First-principles data

formula  space group  system  theory  remark  result  observed
wurtzite GaN  P63mc  +1% uniaxial strain along [1-100]  HSE06@PBE  -  calculated band gap 2.9 eV  unstrained GaN (P63mc): band gap = 3.4 eV (bulk)
niobium iron antimonide half-Heusler  -  -  LDA  -  volume per atom 17 A^3/atom  -
monoclinic HfWO4  C2/m  -  PBE  -  calculated band gap 0.0 eV  -
monoclinic Nb3ZrN4  C2/m  at the lattice parameters of Hf3ZrN4  r2SCAN  -  mean distance to the closest neighbouring atom 2.206 Å; mean distance d_avg of the 6 nearest atoms from the Nb site 2.272 Å  -
cubic niobium(III) nitride  Fm-3m  -  revPBE  -  mean density of states in a window of roughly ±0.2 eV centred on EF 0.455 states/eV per atom; average electron speed at the Fermi level 8.655 10⁵ m/s  -
post-perovskite sodium magnesium trifluoride  -  optimized starting from the Cmc2_1 phase  r²SCAN+rVV10  -  volume per atom 11 A^3/atom  NaMgF3 (Pnma): volume = 11.15 Å³/atom (50 K, diffraction)
hexagonal Zr4AlCd  P-6m2  -  PBEsol  -  volume per atom 21 A^3/atom  -
orthorhombic vanadia  Pmm2  -  PBE  -  mean density of states in a window of roughly ±0.4 eV centred on EF 0.161 states/eV per atom  -
cubic SnGe  F-43m  -  PBE  without LO-TO splitting  highest phonon wavenumber at q = 0 (without LO–TO splitting) 218 cm^-1  -
hexagonal In2SeS  P-6m2  (0001) in-plane biaxial strain of -1%  r²SCAN+D3(BJ)  -  volume per atom 28 A^3/atom  -
GaAlO3  Pm-3m  -  PBE  -  formation enthalpy -1.5 eV per atom  -
FeGaO2Cl2  -  ultrathin sheet, at the lattice parameters of FeAlO2Cl2  PBEsol  -  net magnetic moment μ 0.7 μ_B/atom  -
CsCl-type PdLi  -  -  MACE-MPA-0 (machine-learned potential)  -  volume per atom 13 A^3/atom  volume = 13.31 Å³/atom (diffraction)
cubic In4PAs3  P-43m  uniaxial strain ∥ [111]: +0.8%  PBEsol  without LO-TO splitting  highest phonon wavenumber at q = 0 (without LO–TO splitting) 292 cm^-1  -
BaPbZr2O6  Pmm2  +3% biaxial strain in the (001) plane  PBE  -  calculated band gap 3.1 eV  -
Sc3InN4  P4/mmm  -  PBEsol  -  formation enthalpy -1.5 eV per atom  -
tetragonal Ba2BiTaO6  P4/mmm  external pressure of 8 GPa  PBE  -  volume strain εV -5.752 %  -
HfTiGe2Si2  F222  +1.6% biaxial strain in the (010) plane  PBE  -  maximum first-shell bond length around titanium 2.917 Å; out-of-plane strain ε⊥ for the (010) orientation -0.429 %  -
Y2TaNbO8  C2  -  PBEsol  -  orientationally averaged effective hole mass (harmonic average) 1.797 m₀  -
orthorhombic Li2Nb3S6Te  Amm2  -  PBEsol  -  formation enthalpy -1.2 eV per atom  -
cubic CaMgFeH6  F-43m  (110) in-plane biaxial strain of -1.5%  LDA  -  E(ε) − E(0) 2.074 meV/atom; mean in-plane stress σ∥ (positive = tensile) -2.643 GPa  -
orthorhombic TaRe  Cmmm  uniaxial strain ∥ [010]: +1%  PBE  -  mean density of states in a window of roughly ±0.2 eV centred on EF 0.508 states/eV per atom; average electron speed at the Fermi level 7.043 10⁵ m/s; E(ε) − E(0) 1.757 meV/atom; applied uniaxial stress (σ > 0 for tension) 3.150 GPa  -
rhombohedral Ge4S3Te  R-3m  -  PET-OMAD-S (machine-learned potential)  -  formation enthalpy -0.2 eV per atom  -
cubic Fe2ZrO4  Fd-3m  at the lattice parameters of Fe2TiO4  PBE  -  net magnetic moment μ 1.1 μ_B/atom  -
aluminium nitride  -  -  LDA  -  calculated band gap 4.1 eV  band gap = 6.2 eV (adamantine, 300 K)
orthorhombic scandium orthotantalate  Cmc2_1  -  PBE  -  cell parameter a 3.751 Å; lattice parameter b 15.92 Å; unit-cell parameter c 5.264 Å; density ρ 6.127 g/cm^3; mean distance to the closest neighbouring atom 1.970 Å  -
monoclinic TaNbP4  Cm  uniaxial strain ∥ [100]: +3.6%  LAK  -  calculated band gap 0.0 eV  -
trigonal CrFeTe2  P-3m1  -  SevenNet-l3i5 (machine-learned potential)  -  volume per atom 20 A^3/atom  -
CaF2-type nickel disilicide  -  -  LDA  -  formation enthalpy -0.4 eV per atom  formation enthalpy = -94.5 kJ/mol (298 K)
orthorhombic Ba3HfTi2O9  Amm2  uniaxial strain ∥ [001]: +2.4%, transverse dimensions constant  PBEsol  -  conduction-band effective mass 0.83 m₀  -
hexagonal manganese monoantimonide  -  -  PBEsol  -  mean density of states in a window of roughly ±0.2 eV centred on EF 0.623 states/eV per atom; spin polarisation of the electronic states near the Fermi level -8.80 %; maximum spin magnetic moment on a single atom 3.129 μ_B  ordered moment = 3.3 μB (powder, for Mn, 293 K, form factor extrapolated to H = 0, neutron diffraction)
monoclinic niobia  P2/m  -  SevenNet-l3i5 (machine-learned potential)  -  formation enthalpy -2.5 eV per atom  formation enthalpy = -454 kcal/mol (high-temperature form, 298 K)